Q: What does MACE-MPA-0 (machine-learned potential) give for WCo$_{4}$Al (space group F$\bar{4}$3m, #216)?
A: The polycrystalline shear modulus in the Voigt-Reuss-Hill approximation is 83.79 GPa, the isotropic Young's modulus in the Voigt–Reuss–Hill (VRH) scheme is 222.5 GPa, the elastic stiffness c11 is 300.6 GPa, the elastic stiffness c12 is 172.9 GPa, the elastic stiffness c44 is 100.5 GPa and the ν$_{H}$ is 0.328.

Q: What does MACE-MPA-0 (machine-learned potential) give for CdZnGeO4 (space group P2/m)?
A: The polycrystalline shear modulus in the Voigt-Reuss-Hill approximation is 51.82 GPa, the isotropic Young's modulus in the Voigt–Reuss–Hill (VRH) scheme is 139.8 GPa, the ν$_{H}$ is 0.349, the polycrystalline longitudinal sound velocity is 5.793 km s⁻¹, the transverse elastic wave velocity in the polycrystal is 2.789 km s⁻¹ and the Debye temperature derived from elastic moduli is 417.3 K.

Q: What does EAM (force field) give for Pt$_{2}$NiCu$_{3}$ (space group C2/m, #12)?
A: The polycrystalline shear modulus in the Voigt-Reuss-Hill approximation is 53.57 GPa, the isotropic Young's modulus in the Voigt–Reuss–Hill (VRH) scheme is 145.9 GPa, the ν$_{H}$ is 0.362, the polycrystalline longitudinal sound velocity is 4.111 km s⁻¹, the transverse elastic wave velocity in the polycrystal is 1.911 km s⁻¹ and the Debye temperature derived from elastic moduli is 279.4 K.

Task: estimate the SevenNet-0 (machine-learned potential) result for Co$_{2}$NiMoO$_{6}$ (space group R3, #146).
Answer: polycrystalline shear modulus in the Voigt-Reuss-Hill approximation 43.39 GPa, isotropic Young's modulus in the Voigt–Reuss–Hill (VRH) scheme 117.9 GPa, elastic stiffness c11 205.0 GPa, elastic stiffness c12 118.0 GPa, elastic stiffness c13 106.8 GPa and elastic stiffness c33 185.2 GPa

Task: estimate the PET-OMat-S (machine-learned potential) result for Co$_{2}$GaGe (space group Fm$\bar{3}$m, #225) (on the lattice of Co2AlGe).
Answer: polycrystalline shear modulus in the Voigt-Reuss-Hill approximation 51.47 GPa, isotropic Young's modulus in the Voigt–Reuss–Hill (VRH) scheme 140.8 GPa, elastic stiffness c11 227.9 GPa, elastic stiffness c12 151.9 GPa, elastic stiffness c44 63.07 GPa and ν$_{H}$ 0.368

Task: estimate the SevenNet-0 (machine-learned potential) result for KBiSTe (space group R3m, #160).
Answer: polycrystalline shear modulus in the Voigt-Reuss-Hill approximation 11.25 GPa, isotropic Young's modulus in the Voigt–Reuss–Hill (VRH) scheme 29.67 GPa, elastic stiffness c11 44.73 GPa, elastic stiffness c12 21.29 GPa, elastic stiffness c13 18.98 GPa and elastic stiffness c33 38.59 GPa

Q: What does PET-OMat-S (machine-learned potential) give for Ni$_{6}$ZnIn (space group P$\bar{6}$m2, #187)?
A: The polycrystalline shear modulus in the Voigt-Reuss-Hill approximation is 57.42 GPa, the isotropic Young's modulus in the Voigt–Reuss–Hill (VRH) scheme is 154.2 GPa, the elastic stiffness c11 is 239.7 GPa, the elastic stiffness c12 is 134.5 GPa, the elastic stiffness c13 is 108.6 GPa and the elastic stiffness c33 is 285.9 GPa.

Q: What does DFT (LDA) give for ScSeS (space group P$\bar{1}$, #2)?
A: The polycrystalline shear modulus in the Voigt-Reuss-Hill approximation is 38.86 GPa, the isotropic Young's modulus in the Voigt–Reuss–Hill (VRH) scheme is 97.55 GPa, the ν$_{H}$ is 0.255, the polycrystalline longitudinal sound velocity is 5.200 km s⁻¹, the transverse elastic wave velocity in the polycrystal is 2.981 km s⁻¹ and the Debye temperature derived from elastic moduli is 364.8 K.

Task: estimate the DFT (PBEsol) result for cubic magnesium germanide.
Answer: polycrystalline shear modulus in the Voigt-Reuss-Hill approximation 43.36 GPa, isotropic Young's modulus in the Voigt–Reuss–Hill (VRH) scheme 102.2 GPa, elastic stiffness c11 112.3 GPa, elastic stiffness c12 23.24 GPa, elastic stiffness c44 42.58 GPa and ν$_{H}$ 0.178
Experiment gives Mg2Ge (Fm-3m) a shear modulus of 46.8 GPa (Voigt average from measured stiffnesses), a C11 of 118 GPa (single crystal, 298 K, adiabatic), a C12 of 23 GPa (sound velocities) and a C44 of 46.5 GPa (sound velocities).

Q: What does PET-OMat-S (machine-learned potential) give for VSi$_{2}$C$_{3}$ (space group Cmc2$_{1}$, #36)?
A: The polycrystalline shear modulus in the Voigt-Reuss-Hill approximation is 95.83 GPa, the isotropic Young's modulus in the Voigt–Reuss–Hill (VRH) scheme is 245.9 GPa, the ν$_{H}$ is 0.283, the polycrystalline longitudinal sound velocity is 9.345 km s⁻¹, the transverse elastic wave velocity in the polycrystal is 5.142 km s⁻¹ and the Debye temperature derived from elastic moduli is 768.9 K.

Task: estimate the GFN1-xTB (tight binding) result for In$_{6}$PAs$_{5}$ (space group R3, #146).
Answer: polycrystalline shear modulus in the Voigt-Reuss-Hill approximation 15.99 GPa, isotropic Young's modulus in the Voigt–Reuss–Hill (VRH) scheme 43.68 GPa, elastic stiffness c11 76.46 GPa, elastic stiffness c12 45.18 GPa, elastic stiffness c13 37.42 GPa and elastic stiffness c33 95.43 GPa

Task: estimate the DFT (r2SCAN) result for HgGa$_{2}$O$_{2}$Se$_{2}$ (space group P1, #1).
Answer: polycrystalline shear modulus in the Voigt-Reuss-Hill approximation 22.50 GPa, isotropic Young's modulus in the Voigt–Reuss–Hill (VRH) scheme 58.98 GPa, ν$_{H}$ 0.311, polycrystalline longitudinal sound velocity 3.617 km s⁻¹ and transverse elastic wave velocity in the polycrystal 1.895 km s⁻¹

Q: What does PET-MAD-S 1.6 (machine-learned potential) give for LaAuZn$_{2}$Si (space group Imm2, #44)?
A: The polycrystalline shear modulus in the Voigt-Reuss-Hill approximation is 40.50 GPa, the isotropic Young's modulus in the Voigt–Reuss–Hill (VRH) scheme is 105.5 GPa, the ν$_{H}$ is 0.302, the polycrystalline longitudinal sound velocity is 4.077 km s⁻¹, the transverse elastic wave velocity in the polycrystal is 2.171 km s⁻¹ and the Debye temperature derived from elastic moduli is 270.1 K.

Q: What does hybrid DFT (HSE06) give for Sc$_{2}$AuAl (space group P4/mmm, #123) (remark: doubtful)?
A: The polycrystalline shear modulus in the Voigt-Reuss-Hill approximation is 47.93 GPa, the ν$_{H}$ is 0.281, the polycrystalline longitudinal sound velocity is 4.861 km s⁻¹, the transverse elastic wave velocity in the polycrystal is 2.684 km s⁻¹ and the Debye temperature derived from elastic moduli is 330.4 K.

Task: estimate the PET-OMat-S (machine-learned potential) result for Zr$_{3}$Ta$_{5}$N$_{6}$ (space group C2/m, #12).
Answer: polycrystalline shear modulus in the Voigt-Reuss-Hill approximation 113.1 GPa, isotropic Young's modulus in the Voigt–Reuss–Hill (VRH) scheme 294.3 GPa, ν$_{H}$ 0.301, polycrystalline longitudinal sound velocity 5.799 km s⁻¹, transverse elastic wave velocity in the polycrystal 3.095 km s⁻¹ and Debye temperature derived from elastic moduli 441.4 K

Q: What does SevenNet-l3i5 (machine-learned potential) give for Co$_{3}$Ni$_{5}$Si$_{4}$ (space group P3m1, #156)?
A: The polycrystalline shear modulus in the Voigt-Reuss-Hill approximation is 50.93 GPa, the isotropic Young's modulus in the Voigt–Reuss–Hill (VRH) scheme is 142.0 GPa, the elastic stiffness c11 is 324.5 GPa, the elastic stiffness c12 is 255.6 GPa, the elastic stiffness c13 is 135.4 GPa and the elastic stiffness c33 is 331.9 GPa.

Task: estimate the PET-OMat-S (machine-learned potential) result for ZrTiFe2Ir2Ga2 (space group I222).
Answer: polycrystalline shear modulus in the Voigt-Reuss-Hill approximation 80.64 GPa, isotropic Young's modulus in the Voigt–Reuss–Hill (VRH) scheme 214.6 GPa, maximum phonon frequency at Γ (simulation cell) 327.6 cm-1, energy per atom referenced to the P$\bar{4}$m2-ordered phase with 100% unlike pairs 48.59 meV atom⁻¹, ν$_{H}$ 0.330 and polycrystalline longitudinal sound velocity 5.322 km s⁻¹

Task: estimate the DFT (r2SCAN) result for Cu$_{2}$CdIn$_{2}$Se$_{5}$ (space group Cm, #8).
Answer: polycrystalline shear modulus in the Voigt-Reuss-Hill approximation 21.11 GPa, isotropic Young's modulus in the Voigt–Reuss–Hill (VRH) scheme 56.56 GPa, ν$_{H}$ 0.340, polycrystalline longitudinal sound velocity 3.922 km s⁻¹, transverse elastic wave velocity in the polycrystal 1.933 km s⁻¹ and Debye temperature derived from elastic moduli 219.8 K

Task: estimate the DFT (r2SCAN) result for Ga6P2AsSb3 (space group P3m1).
Answer: polycrystalline shear modulus in the Voigt-Reuss-Hill approximation 40.02 GPa, isotropic Young's modulus in the Voigt–Reuss–Hill (VRH) scheme 99.09 GPa, elastic stiffness c11 119.8 GPa, elastic stiffness c12 38.32 GPa, elastic stiffness c13 25.81 GPa and elastic stiffness c33 148.5 GPa

Task: estimate the DFT (PBEsol) result for sodium bismuth titanate (NaBiTi$_{2}$O$_{6}$) (space group P4mm, #99) (remark: doubtful: it relaxed to a cell whose proportions differ from the given one's by over 8%).
Answer: polycrystalline shear modulus in the Voigt-Reuss-Hill approximation 31.81 GPa, isotropic Young's modulus in the Voigt–Reuss–Hill (VRH) scheme 83.27 GPa, ΔE (vs. C2/c phase) -44.80 meV atom⁻¹, ν$_{H}$ 0.309 and polycrystalline longitudinal sound velocity 4.482 km s⁻¹

Task: estimate the MACE-MPA-0 (machine-learned potential) result for Zr6C (space group P-31m).
Answer: polycrystalline shear modulus in the Voigt-Reuss-Hill approximation 32.32 GPa, isotropic Young's modulus in the Voigt–Reuss–Hill (VRH) scheme 87.14 GPa, elastic stiffness c11 136.9 GPa, elastic stiffness c12 73.78 GPa, elastic stiffness c13 68.11 GPa and elastic stiffness c33 168.1 GPa

Q: What does PET-MAD-S 1.6 (machine-learned potential) give for Hf$_{2}$NbB$_{4}$ (space group Immm, #71)?
A: The polycrystalline shear modulus in the Voigt-Reuss-Hill approximation is 168.6 GPa, the isotropic Young's modulus in the Voigt–Reuss–Hill (VRH) scheme is 391.2 GPa, the ν$_{H}$ is 0.160, the polycrystalline longitudinal sound velocity is 6.319 km s⁻¹, the transverse elastic wave velocity in the polycrystal is 4.019 km s⁻¹ and the Debye temperature derived from elastic moduli is 587.8 K.

Task: estimate the PET-OMat-S+D3(BJ) (machine-learned potential) result for CIP (space group Pmmn, #59).
Answer: polycrystalline shear modulus in the Voigt-Reuss-Hill approximation 6.64 GPa, isotropic Young's modulus in the Voigt–Reuss–Hill (VRH) scheme 15.07 GPa and ν$_{H}$ 0.134

Q: What does rev-vdW-DF2 give for PbMgPF (space group P4/nmm, #129)?
A: The polycrystalline shear modulus in the Voigt-Reuss-Hill approximation is 14.88 GPa, the isotropic Young's modulus in the Voigt–Reuss–Hill (VRH) scheme is 40.92 GPa, the elastic stiffness c11 is 107.3 GPa, the elastic stiffness c12 is 32.63 GPa and the elastic stiffness c13 is 37.43 GPa.

Task: estimate the PET-OMat-S (machine-learned potential) result for Cd$_{3}$ZnSTe$_{3}$ (space group R3m, #160).
Answer: polycrystalline shear modulus in the Voigt-Reuss-Hill approximation 15.54 GPa, isotropic Young's modulus in the Voigt–Reuss–Hill (VRH) scheme 41.21 GPa, elastic stiffness c11 63.72 GPa, elastic stiffness c12 28.47 GPa, elastic stiffness c13 24.74 GPa and elastic stiffness c33 72.58 GPa

Q: What does DFT (PBEsol) give for MgSnTe$_{2}$ (space group P4/nmm, #129)?
A: The polycrystalline shear modulus in the Voigt-Reuss-Hill approximation is 29.96 GPa, the isotropic Young's modulus in the Voigt–Reuss–Hill (VRH) scheme is 74.41 GPa, the elastic stiffness c11 is 83.79 GPa, the elastic stiffness c12 is 43.13 GPa, the elastic stiffness c13 is 14.37 GPa and the elastic stiffness c33 is 121.4 GPa.

Q: What does SevenNet-0 (machine-learned potential) give for Ir4CuAl3 (space group Pmmm)?
A: The polycrystalline shear modulus in the Voigt-Reuss-Hill approximation is 38.62 GPa, the isotropic Young's modulus in the Voigt–Reuss–Hill (VRH) scheme is 110.3 GPa, the ν$_{H}$ is 0.428, the polycrystalline longitudinal sound velocity is 4.714 km s⁻¹, the transverse elastic wave velocity in the polycrystal is 1.674 km s⁻¹ and the Debye temperature derived from elastic moduli is 236.3 K.

Q: What does MACE-MPA-0 (machine-learned potential) give for Ga$_{2}$TaSbO$_{8}$ (space group Cmmm, #65)?
A: The polycrystalline shear modulus in the Voigt-Reuss-Hill approximation is 95.23 GPa, the isotropic Young's modulus in the Voigt–Reuss–Hill (VRH) scheme is 242.4 GPa, the ν$_{H}$ is 0.273, the polycrystalline longitudinal sound velocity is 6.594 km s⁻¹, the transverse elastic wave velocity in the polycrystal is 3.685 km s⁻¹ and the Debye temperature derived from elastic moduli is 545.1 K.

Task: estimate the MACE-MPA-0 (machine-learned potential) result for Sn$_{7}$Si$_{2}$C$_{3}$ (space group Cm, #8).
Answer: polycrystalline shear modulus in the Voigt-Reuss-Hill approximation 26.43 GPa, isotropic Young's modulus in the Voigt–Reuss–Hill (VRH) scheme 71.44 GPa, ν$_{H}$ 0.351, empirically estimated Vickers hardness 3.991 GPa, polycrystalline longitudinal sound velocity 4.506 km s⁻¹ and transverse elastic wave velocity in the polycrystal 2.157 km s⁻¹

Task: estimate the PET-OMat-S (machine-learned potential) result for Fe2Pt7 (space group Fmmm).
Answer: polycrystalline shear modulus in the Voigt-Reuss-Hill approximation 74.40 GPa, isotropic Young's modulus in the Voigt–Reuss–Hill (VRH) scheme 197.9 GPa, ν$_{H}$ 0.330, polycrystalline longitudinal sound velocity 4.009 km s⁻¹, transverse elastic wave velocity in the polycrystal 2.020 km s⁻¹ and Debye temperature derived from elastic moduli 273.8 K

Q: What does SevenNet-0 (machine-learned potential) give for ScRhCoSi$_{2}$ (space group C2, #5)?
A: The polycrystalline shear modulus in the Voigt-Reuss-Hill approximation is 44.92 GPa, the isotropic Young's modulus in the Voigt–Reuss–Hill (VRH) scheme is 123.2 GPa, the maximum phonon frequency at Γ (simulation cell) is 472.6 cm-1, the relative energy vs. I$\bar{4}$m2 ordering is -14.25 meV atom⁻¹, the ν$_{H}$ is 0.371 and the polycrystalline longitudinal sound velocity is 6.087 km s⁻¹.

Q: What does MACE-MPA-0 (machine-learned potential) give for BePb$_{2}$SnTe$_{4}$ (space group P2/m, #10)?
A: The polycrystalline shear modulus in the Voigt-Reuss-Hill approximation is 14.20 GPa, the isotropic Young's modulus in the Voigt–Reuss–Hill (VRH) scheme is 36.90 GPa, the ν$_{H}$ is 0.299, the polycrystalline longitudinal sound velocity is 2.651 km s⁻¹, the transverse elastic wave velocity in the polycrystal is 1.420 km s⁻¹ and the Debye temperature derived from elastic moduli is 150.3 K.